First-principles data

crystal	symmetry	system	theory	result	measured
Ga2CuAgSe2Te2	C2	-	HSE06	lattice constant a 8.485 Å; lattice constant b 11.62 Å; lattice constant c 5.969 Å; density 5.704 g/cm³; mean distance to the nearest neighbour 2.520 Å; β of the conventional cell 134.3 °	-
ZrNiAuAl	P-3m1	-	r²SCAN	lattice constant a 4.260 Å; lattice constant c 8.396 Å; density 9.411 g/cm³; mean distance to the nearest neighbour 2.559 Å; mean distance from Zr to its nearest neighbour 2.536 Å	-
GdTaO4	P2/c	-	GGA-PBEsol	lattice constant a 5.155 Å; lattice constant b 5.476 Å; lattice constant c 5.336 Å; density 8.933 g/cm³; mean distance to the nearest neighbour 1.986 Å; β of the conventional cell 96.99 °	a = 5.17 Å (on the paper's own axes)
SiS2	-	sheet, two layers, parallel, S over a deeper S	HSE06+D3	lattice constant a 3.258 Å; mean distance to the nearest neighbour 2.289 Å; height between the outermost atoms 8.622 Å; spacing of the two layers' centres 6.014 Å	-
Al4NiPt2Co	Pmmm	-	GGA-PBEsol	lattice constant a 2.951 Å; lattice constant b 5.841 Å; lattice constant c 6.004 Å; density 9.878 g/cm³; mean distance to the nearest neighbour 2.528 Å; mean distance from Pt to its 14 nearest neighbours 2.771 Å	-
IrSn2	Fm-3m	-	r²SCAN	lattice constant a 6.374 Å; density 11.02 g/cm³; mean distance to the nearest neighbour 2.760 Å; mean distance from Sn to its 4 nearest neighbours 2.760 Å	a = 6.34 Å (cF12)
NbPd2Al	P63/mmc	-	r²SCAN	lattice constant a 4.249 Å; lattice constant c 8.246 Å; density 8.572 g/cm³; mean distance to the nearest neighbour 2.606 Å; mean distance from Nb to its 8 nearest neighbours 2.794 Å	-
WHfSi	Pnma	-	r²SCAN	lattice constant a 6.908 Å; lattice constant b 3.500 Å; lattice constant c 8.151 Å; density 13.16 g/cm³; mean distance to the nearest neighbour 2.579 Å; mean distance from W to its 6 nearest neighbours 2.624 Å	-
Ga2Pt2La	P4/nmm	-	r²SCAN	lattice constant a 4.356 Å; lattice constant c 10.28 Å; density 11.38 g/cm³; mean distance to the nearest neighbour 2.676 Å; mean distance from La to its 16 nearest neighbours 3.346 Å	-
SnCdCuAgSe4	I-4	-	r²SCAN	lattice constant a 5.864 Å; lattice constant c 12.21 Å; density 5.683 g/cm³; mean distance to the nearest neighbour 2.505 Å; mean distance from Se to its 4 nearest neighbours 2.577 Å	-
SiP	-	freestanding sheet, parallel-stacked bilayer, P on top of Si	HSE06+D3	lattice constant a 3.499 Å; mean distance to the nearest neighbour 2.253 Å; height between the outermost atoms 12.18 Å; spacing of the two layers' centres 7.821 Å	-
2H-ScCuO2	P63/mmc	-	r²SCAN	lattice constant a 3.225 Å; lattice constant c 11.39 Å; density 4.548 g/cm³; mean distance to the nearest neighbour 1.902 Å; mean distance from Sc to its 6 nearest neighbours 2.123 Å	a = 3.216, c = 11.408 Å (50 K, diffraction)
cubic Laves phase Co2Nb	-	-	r²SCAN	lattice constant a 6.672 Å; density 9.428 g/cm³; mean distance to the nearest neighbour 2.495 Å; mean distance from Nb to its 16 nearest neighbours 2.797 Å	a = 6.76 Å (C15)
Pt2Nb	Immm	-	r²SCAN	lattice constant a 2.809 Å; lattice constant b 3.969 Å; lattice constant c 8.526 Å; density 16.88 g/cm³; mean distance to the nearest neighbour 2.803 Å; mean distance from Pt to its 12 nearest neighbours 2.821 Å	a = 2.801, b = 3.951, c = 8.459 Å (diffraction, on the paper's own axes)
RhCaSiN	P4/nmm	-	r²SCAN	lattice constant a 3.889 Å; lattice constant c 8.269 Å; density 4.914 g/cm³; mean distance to the nearest neighbour 2.005 Å; mean distance from Si to its nearest neighbour 1.678 Å	-
Pt2Rh	I4/mmm	-	r²SCAN	lattice constant a 2.757 Å; lattice constant c 11.70 Å; density 18.42 g/cm³; mean distance to the nearest neighbour 2.728 Å; mean distance from Rh to its 12 nearest neighbours 2.738 Å	-
PtGeO	Pca21	-	HSE06	lattice constant a 5.490 Å; lattice constant b 5.534 Å; lattice constant c 5.451 Å; density 11.38 g/cm³; mean distance to the nearest neighbour 1.965 Å; mean distance from Ge to its nearest neighbour 1.828 Å	-
Ti3Al	P63/mmc	-	r²SCAN	lattice constant a 5.749 Å; lattice constant c 4.630 Å; density 4.275 g/cm³; mean distance to the nearest neighbour 2.818 Å; mean distance from Al to its 12 nearest neighbours 2.851 Å	a = 5.73 Å (Ni3Sn type), density 4.2 g/cm³
SnGeSeTe	R3m	-	HSE06	lattice constant a 4.198 Å; lattice constant c 21.78 Å; density 5.964 g/cm³; mean distance to the nearest neighbour 2.831 Å; mean distance from Se to its 6 nearest neighbours 2.974 Å	-
SmMnGa	P4/nmm	-	GGA-PBEsol	lattice constant a 4.131 Å; lattice constant c 7.104 Å; density 7.535 g/cm³; mean distance to the nearest neighbour 2.691 Å; mean distance from Sm to its 9 nearest neighbours 3.163 Å	-
ZrSc2O	P63/mmc	-	r²SCAN	lattice constant a 3.194 Å; lattice constant c 15.83 Å; density 4.681 g/cm³; mean distance to the nearest neighbour 2.491 Å; mean distance from Zr to its 12 nearest neighbours 3.214 Å	-
SnPb5S6	P4/mmm	-	r²SCAN	lattice constant a 4.208 Å; lattice constant c 17.85 Å; density 7.078 g/cm³; mean distance to the nearest neighbour 2.951 Å; mean distance from S to its 6 nearest neighbours 2.975 Å	-
BiInMnZr6	P-6	-	r²SCAN	lattice constant a 7.990 Å; lattice constant c 3.569 Å; density 7.793 g/cm³; mean distance to the nearest neighbour 2.856 Å; mean distance from Zr to its 2 nearest neighbours 2.830 Å	-
MgCa2Ba	P4mm	-	GGA-PBEsol	lattice constant a 4.170 Å; lattice constant c 9.155 Å; density 2.522 g/cm³; mean distance to the nearest neighbour 3.562 Å; mean distance from Ca to its 13 nearest neighbours 3.904 Å	-